Simulation summary

Measurements on ZrSiS (P4/nmm) find a resistivity of 19.4 μΩ cm (tetragonal layered, single crystal, in the basal plane, 300 K, electrical transport) and a resistivity of 15 μΩ cm (tetragonal layered, single crystal, in the basal plane, 300 K, electrical transport). We ran r2SCAN on ZrSiS (P4/nmm) and found that its ρ (I ∥ a) at 300 K is 14 μΩ·cm and its c-axis resistivity at 300 K is 100 μΩ·cm.
When Sc3AsS2 (Immm) is calculated with r2SCAN, the ρ (I ∥ a) at 300 K is 22 μΩ·cm, the b-axis resistivity at 300 K is 22 μΩ·cm and the c-axis resistivity at 300 K is 23 μΩ·cm.
When EuCd (Pm-3m) is calculated with PBEsol, the ρ (I ∥ a) at 300 K is 17 μΩ·cm, the b-axis resistivity at 300 K is 22 μΩ·cm and the c-axis resistivity at 300 K is 22 μΩ·cm.
We ran r2SCAN on ScTe (P6_3/mmc) and found that its ρ (I ∥ a) at 300 K is 68 μΩ·cm and its c-axis resistivity at 300 K is 140 μΩ·cm.
We ran PBEsol on PuTe2 (P4/nmm) and found that its ρ (I ∥ a) at 300 K is 29 μΩ·cm and its c-axis resistivity at 300 K is 370 μΩ·cm.
When Sc4Bi3Se (Cmmm) is calculated with r2SCAN, the ρ (I ∥ a) at 300 K is 35 μΩ·cm, the b-axis resistivity at 300 K is 31 μΩ·cm and the c-axis resistivity at 300 K is 32 μΩ·cm.
When Bi2InTe4 (R-3m) is calculated with PBEsol + spin-orbit coupling, the ρ (I ∥ a) at 300 K is 120 μΩ·cm and the c-axis resistivity at 300 K is 96 μΩ·cm.
As measured, Ag3Sn (Pmmn) has a resistivity of 12.5 μΩ cm (Cu3Ti type (oP8)). We ran r2SCAN on ε-Ag3Sn (Pmmn) and found that its ρ (I ∥ a) at 300 K is 8.1 μΩ·cm, its b-axis resistivity at 300 K is 10 μΩ·cm and its c-axis resistivity at 300 K is 11 μΩ·cm.
We ran r2SCAN on ScAg2 (I4/mmm) and found that its ρ (I ∥ a) at 300 K is 9.0 μΩ·cm and its c-axis resistivity at 300 K is 9.8 μΩ·cm.
We ran r2SCAN on Ca2LaRh (Cmcm) and found that its ρ (I ∥ a) at 300 K is 57 μΩ·cm, its b-axis resistivity at 300 K is 57 μΩ·cm and its c-axis resistivity at 300 K is 77 μΩ·cm.
We ran r2SCAN on SrRh2As2 (I4/mmm) and found that its ρ (I ∥ a) at 300 K is 51 μΩ·cm and its c-axis resistivity at 300 K is 51 μΩ·cm.
When LuAlSi (Cmcm) is calculated with r2SCAN, the ρ (I ∥ a) at 300 K is 10 μΩ·cm, the b-axis resistivity at 300 K is 26 μΩ·cm and the c-axis resistivity at 300 K is 14 μΩ·cm.
When FeCoB (Fmmm) is calculated with PBEsol, the ρ (I ∥ a) at 300 K is 12 μΩ·cm, the b-axis resistivity at 300 K is 17 μΩ·cm and the c-axis resistivity at 300 K is 22 μΩ·cm.
When Zr5AlSn3 (P6_3/mcm) is calculated with PBEsol + spin-orbit coupling, the ρ (I ∥ a) at 300 K is 150 μΩ·cm and the c-axis resistivity at 300 K is 33 μΩ·cm.
When PtB (P-3m1) is calculated with r2SCAN, the ρ (I ∥ a) at 300 K is 9.1 μΩ·cm and the c-axis resistivity at 300 K is 27 μΩ·cm.
We ran r2SCAN on Mg3Pt2Au (P4/mmm) and found that its ρ (I ∥ a) at 300 K is 5.7 μΩ·cm and its c-axis resistivity at 300 K is 4.3 μΩ·cm.
When Sc2MgRh4In (P4/mmm) is calculated with r2SCAN, the ρ (I ∥ a) at 300 K is 7.7 μΩ·cm and the c-axis resistivity at 300 K is 7.7 μΩ·cm.
We ran r2SCAN on Ni2CuAl (P4/mmm) and found that its ρ (I ∥ a) at 300 K is 11 μΩ·cm and its c-axis resistivity at 300 K is 6.3 μΩ·cm.
When HoVB4 (Pbam) is calculated with PBEsol, the ρ (I ∥ a) at 300 K is 60 μΩ·cm, the b-axis resistivity at 300 K is 46 μΩ·cm and the c-axis resistivity at 300 K is 27 μΩ·cm.
When SrRu2P2 (I4/mmm) is calculated with r2SCAN, the ρ (I ∥ a) at 300 K is 22 μΩ·cm and the c-axis resistivity at 300 K is 25 μΩ·cm.
We ran r2SCAN on YPt2In (P6_3/mmc) and found that its ρ (I ∥ a) at 300 K is 21 μΩ·cm and its c-axis resistivity at 300 K is 29 μΩ·cm.
We ran r2SCAN on YNi3Al9 (R32) and found that its ρ (I ∥ a) at 300 K is 12 μΩ·cm and its c-axis resistivity at 300 K is 14 μΩ·cm.
We ran r2SCAN on GaTi4N3 (P6_3/mmc) and found that its ρ (I ∥ a) at 300 K is 49 μΩ·cm and its c-axis resistivity at 300 K is 50 μΩ·cm.
When BaRhPdSn2 (P4/nmm) is calculated with r2SCAN, the ρ (I ∥ a) at 300 K is 21 μΩ·cm and the c-axis resistivity at 300 K is 44 μΩ·cm.
When Cu4Si (I4/m) is calculated with r2SCAN, the ρ (I ∥ a) at 300 K is 5.6 μΩ·cm and the c-axis resistivity at 300 K is 5.8 μΩ·cm.
We ran r2SCAN on Sc3Sb2Te (P6_3/mmc) and found that its ρ (I ∥ a) at 300 K is 20 μΩ·cm and its c-axis resistivity at 300 K is 140 μΩ·cm.
When Ca2IrSi (R3m) is calculated with PBEsol + spin-orbit coupling, the ρ (I ∥ a) at 300 K is 34 μΩ·cm and the c-axis resistivity at 300 K is 80 μΩ·cm.
We ran r2SCAN on Pd5AlSi (P4/mmm) and found that its ρ (I ∥ a) at 300 K is 12 μΩ·cm and its c-axis resistivity at 300 K is 11 μΩ·cm.
We ran PBEsol on Ca4Pd5P5 (Cmcm) and found that its ρ (I ∥ a) at 300 K is 30 μΩ·cm, its b-axis resistivity at 300 K is 60 μΩ·cm and its c-axis resistivity at 300 K is 77 μΩ·cm.
We ran r2SCAN on SmPdSb2 (P4/nmm) and found that its ρ (I ∥ a) at 300 K is 40 μΩ·cm and its c-axis resistivity at 300 K is 140 μΩ·cm.
We ran r2SCAN on TmPdIn (P-62m) and found that its ρ (I ∥ a) at 300 K is 67 μΩ·cm and its c-axis resistivity at 300 K is 27 μΩ·cm.
We ran PBEsol + spin-orbit coupling on TaNbC2 (P4/mmm) and found that its ρ (I ∥ a) at 300 K is 17 μΩ·cm and its c-axis resistivity at 300 K is 16 μΩ·cm.